crystal, space group, case, theory, remark, result, observed
GdAg₄Ir₃(SO₄)₈, C2/m, -, HSEsol, -, E_form -1.31 eV/atom, -
CaSnN₂, Pna2₁, -, hybrid DFT (HSE06), -, theoretical minimum direct band gap 2.48 eV; theoretical band gap in the presence of spin-orbit coupling 2.49 eV, CaSnN2 (R-3m): band gap = 2.3 eV (UV-vis diffuse reflectance)
BaYS₂, R3̄m, -, DFT (PBEsol), -, theoretical energy gap 0.00 eV, -
(011)-oriented BaP₁₀ surface, Cmc2₁, -, DFT (r2SCAN), may be polar, γ_surf 0.42 J/m2, -
(102̄)-oriented Ni₅OF₈ surface, P1̄, slab: large, the study of adsorption in HSE06+D4 (starting from r2SCAN's structures), -, adsorption energy E_ads of CO calculated using HSE06 with the D4 dispersion correction -0.99 eV, -
ThCu₄Zn, F4̄3m, -, DFT (LDA), -, magnetization M 0.00 μB per atom, -
BaSr11Fe8O24, C2/m, (001) surface, DFT (r2SCAN), -, γ_surf 0.73 J/m2, -
Hf₃Ti₃BBi₂, P6̄2m, -, DFT (r2SCAN), -, density 10.74 g/cm³; energy relative to competing phases -16 meV per atom; atomization energy per atom 5.25 eV/atom; total DOS at the Fermi energy 0.21 per eV per atom, -
Co₁₅RuAl₁₅B, Pc, -, DFT (r2SCAN), -, magnetization M 0.00 μB per atom, -
Pb₂Hf₄O₁₁, P1̄, -, DFT (r2SCAN), -, elastic shear modulus 49 GPa; modulus of elasticity 128 GPa, -
TaW₂Co₂NiB₃, Amm2, -, DFT (r2SCAN), -, magnetization M 0.00 μB per atom, -
(121)-oriented GdGaO₃ surface, Pnma, -, DFT (r2SCAN), -, γ_surf 1.37 J/m2, -
monoclinic Pt₃Si, -, -, DFT (r2SCAN), -, elastic shear modulus 63 GPa; modulus of elasticity 173 GPa, -
Ti₈GaGe₂As, Pmm2, no spin, DFT (r2SCAN), -, volume 15.6 Å³ per atom, -
Sr3Y8MnF32, Pm, -, r2SCAN0, -, E_form -4.42 eV/atom, -
MoO3, I23, -, SCAN, -, theoretical minimum direct band gap 1.88 eV, "MoO3 (orthorhombic alpha-MoO3, Pnma): smallest direct gap = 3.2 eV (nanostructure, diffuse reflectance spectroscopy)"
Th₇Co₄Ge₂Si₇, Cmmm, -, DFT (r2SCAN), -, elastic shear modulus 53 GPa; modulus of elasticity 136 GPa, -
MgAl₂GeN₄, Cmmm, -, HSEsol, -, theoretical minimum direct band gap 4.78 eV; theoretical band gap in the presence of spin-orbit coupling 4.41 eV; density 4.99 g/cm³; energy relative to competing phases 198 meV per atom, -
GaCr(BO₃)₂, R3̄, -, "HSE06 (on a learned potential's structures, which DFT didn't relax again where its forces were small, with any size correction from that potential's own relaxations, and in HSE06's lattice)", here with no correction for the supercell's size, copper interstitial migration energy along the most favorable pathway (HSE06) 0.73 eV, -
CuAl₂O₃(OH), Cm, -, r2SCAN+D4, -, bulk modulus K 124 GPa, -
(001)-oriented Li₃Ag₉Te₂ surface, P2₁/m, -, DFT (r2SCAN), -, γ_surf 0.53 J/m2, -
Mg₂ZnS₃, Cmc2₁, -, DFT (r2SCAN), -, elastic shear modulus 24 GPa; modulus of elasticity 65 GPa, -
ZnSnN2, P3m1, -, "a calculation of effective masses (r2SCAN on HSE06's structure, without spin-orbit coupling)", -, "energy of the lowest opposite-spin conduction state above the conduction band minimum 0.00 eV; energy of the next band above the CBM at the same k-point, relative to the CBM 3.55 eV; minimum VB1–VB2 splitting over states near the VBM 0.00 eV; smallest principal effective mass of holes 0.55 m_e; effective hole mass mh* along the direction of largest mass 1.75 m_e; splitting between the spin-up and spin-down valence band maxima 0.00 eV", -
VS, Pmmn, -, r2SCAN+rVV10, -, site magnetic moment (max.) 2.31 μ_B; magnetic polarization J 0.00 T; energy of the lowest non-ferromagnetic order relative to the ferromagnetic state -263 meV per magnetic atom, -